## Cu3RuO6 in R-3, No. 148
DFT (r2SCAN) results
largest atomic moment: 1.20 μB
magnetisation: 0.12 T
size of the spin polarisation at Fermi level: 93 %
lead of parallel spins over the best other order: 33 meV per magnetic atom

## Sr8Fe8O23 in I4/mmm, No. 139
r²SCAN+U results
remark: the magnetic order is undecided
largest atomic moment: 3.71 μB
magnetisation: 0.66 T
size of the spin polarisation at Fermi level: 100 %

## Ca4RuO6 in R-3c, No. 167
DFT (r2SCAN) results
largest atomic moment: 1.14 μB
magnetisation: 0.00 T
lead of parallel spins over the best other order: -13 meV per magnetic atom

## Mn2Fe3Al4 in I4/mmm, No. 139
DFT (r2SCAN) results
largest atomic moment: 2.93 μB
magnetisation: 0.00 T
size of the spin polarisation at Fermi level: 0.00 %
lead of parallel spins over the best other order: -93 meV per magnetic atom

## Ba6Ga2O in P2_1/c, No. 14
DFT (r2SCAN) results
remark: the magnetic order is undecided
largest atomic moment: 0.07 μB
magnetisation: 0.04 T
size of the spin polarisation at Fermi level: 4 %

## Li2VF4 in Imma
r²SCAN+U results
largest atomic moment: 2.23 μB
magnetisation: 0.00 T
lead of parallel spins over the best other order: -55 meV per magnetic atom

## V4Ru5Zn in R-3m, No. 166
DFT (r2SCAN) results
remark: the magnetic order is undecided
largest atomic moment: 0.48 μB
magnetisation: 0.10 T
size of the spin polarisation at Fermi level: 52 %
lead of parallel spins over the best other order: 4 meV per magnetic atom

## V3BO6 in Pnma, No. 62
DFT (r2SCAN) results
remark: the magnetic order is undecided
largest atomic moment: 1.55 μB
magnetisation: 0.74 T
lead of parallel spins over the best other order: 3 meV per magnetic atom

## inverse trirutile Cr2WO6 in P4_2/mnm, No. 136
r²SCANh results
largest atomic moment: 2.40 μB
magnetisation: 0.00 T
lead of parallel spins over the best other order: -15 meV per magnetic atom
experiment: ordered moment 2.14 μB (for Cr, 4.2 K)

## Sc4O in I41/amd
r²SCAN+rVV10 results
largest atomic moment: 0.76 μB
magnetisation: 0.00 T
size of the spin polarisation at Fermi level: 0.00 %
lead of parallel spins over the best other order: -151 meV per magnetic atom

## V12O29 in C2/m, No. 12
r²SCAN+U results
remark: the magnetic order is undecided
largest atomic moment: 0.40 μB
magnetisation: 0.05 T
size of the spin polarisation at Fermi level: 99 %
lead of parallel spins over the best other order: 0.0 meV per magnetic atom

## Sc6FeCu5 in Immm, No. 71
DFT (r2SCAN) results
largest atomic moment: 1.62 μB
magnetisation: 0.00 T
size of the spin polarisation at Fermi level: 0.00 %
lead of parallel spins over the best other order: -4 meV per magnetic atom

## MgTiFeRu2Rh3B2 in P2/m, No. 10
DFT (r2SCAN) results
largest atomic moment: 3.29 μB
magnetisation: 0.00 T
size of the spin polarisation at Fermi level: 0.00 %
lead of parallel spins over the best other order: -25 meV per magnetic atom

## FePt2 in I4/mmm, No. 139
DFT (r2SCAN) results
largest atomic moment: 3.34 μB
magnetisation: 1.05 T
size of the spin polarisation at Fermi level: 41 %
lead of parallel spins over the best other order: 14 meV per magnetic atom

## Fe5Ge in P-3m1, No. 164
DFT (r2SCAN) results
largest atomic moment: 2.79 μB
magnetisation: 2.09 T
size of the spin polarisation at Fermi level: 48 %
lead of parallel spins over the best other order: 65 meV per magnetic atom

## Ruddlesden-Popper Sr3Mo2O7
DFT (r2SCAN) results
largest atomic moment: 0.82 μB
magnetisation: 0.00 T
size of the spin polarisation at Fermi level: 0.00 %
lead of parallel spins over the best other order: -135 meV per magnetic atom

## MnV2O5 in Cmcm, No. 63
DFT (r2SCAN) results
largest atomic moment: 3.98 μB
magnetisation: 0.00 T
lead of parallel spins over the best other order: -15 meV per magnetic atom

## FeNbTe3 in P2_1/m, No. 11
DFT (r2SCAN) results
largest atomic moment: 2.89 μB
magnetisation: 0.00 T
lead of parallel spins over the best other order: -57 meV per magnetic atom

## CuCrO4 (copper(II) chromate) in P-1, No. 2
r²SCAN+U results
largest atomic moment: 0.71 μB
magnetisation: 0.00 T
lead of parallel spins over the best other order: -2 meV per magnetic atom

## Na2Ni3O5 in P-1
r²SCAN+U results
largest atomic moment: 1.67 μB
magnetisation: 0.00 T
lead of parallel spins over the best other order: -42 meV per magnetic atom

## Li3UO4 in I4/mmm
r²SCAN+U results
largest atomic moment: 0.84 μB
magnetisation: 0.00 T
lead of parallel spins over the best other order: -4 meV per magnetic atom

## Ba2Mn2O5 in Ama2
r²SCAN+U results
largest atomic moment: 3.16 μB
magnetisation: 0.00 T
lead of parallel spins over the best other order: -86 meV per magnetic atom

## Ti4GaN2 in P6_3/mmc, No. 194
DFT (r2SCAN) results
remark: the magnetic order is undecided
largest atomic moment: 0.21 μB
magnetisation: 0.00 T
size of the spin polarisation at Fermi level: 0.00 %
lead of parallel spins over the best other order: -2 meV per magnetic atom

## Fe3Co5 in Cmmm, No. 65
DFT (r2SCAN) results
largest atomic moment: 3.05 μB
magnetisation: 2.35 T
size of the spin polarisation at Fermi level: 58 %
lead of parallel spins over the best other order: 139 meV per magnetic atom

## ScIr3B2 in P-62m
DFT (r2SCAN) results
remark: the magnetic order is undecided
largest atomic moment: 0.19 μB
magnetisation: 0.04 T
size of the spin polarisation at Fermi level: 35 %
lead of parallel spins over the best other order: -1 meV per magnetic atom

## MoCr3 in Cmcm, No. 63
DFT (r2SCAN) results
largest atomic moment: 2.60 μB
magnetisation: 0.02 T
size of the spin polarisation at Fermi level: 5 %

## calcium-ferrite-type CaCr2O4
DFT (r2SCAN) results
largest atomic moment: 2.39 μB
magnetisation: 0.00 T
lead of parallel spins over the best other order: -24 meV per magnetic atom
experiment: ordered moment 2.88 μB (for Cr, 1.5 K, neutron powder diffraction)

## V2Si4O11 in P-1, No. 2
r²SCAN+U results
remark: the magnetic order is undecided
largest atomic moment: 1.46 μB
magnetisation: 0.00 T
lead of parallel spins over the best other order: 0.0 meV per magnetic atom

## Ag2RuF6 in C2/m, No. 12
DFT (r2SCAN) results
remark: the magnetic order is undecided
largest atomic moment: 1.16 μB
magnetisation: 0.00 T
lead of parallel spins over the best other order: -1 meV per magnetic atom

## UMn in Fd-3m, No. 227
DFT-PBEsol results
largest atomic moment: 1.96 μB
magnetisation: 0.38 T
size of the spin polarisation at Fermi level: 90 %

## Fe3GaSi2 in P6/mmm, No. 191
DFT (r2SCAN) results
largest atomic moment: 2.02 μB
magnetisation: 0.00 T
size of the spin polarisation at Fermi level: 0.00 %
lead of parallel spins over the best other order: -45 meV per magnetic atom

## LiPr2OsO6 in P21/c
DFT (r2SCAN) results
remark: 4f moments left out
largest atomic moment: 1.34 μB
magnetisation: 0.00 T
lead of parallel spins over the best other order: -21 meV per magnetic atom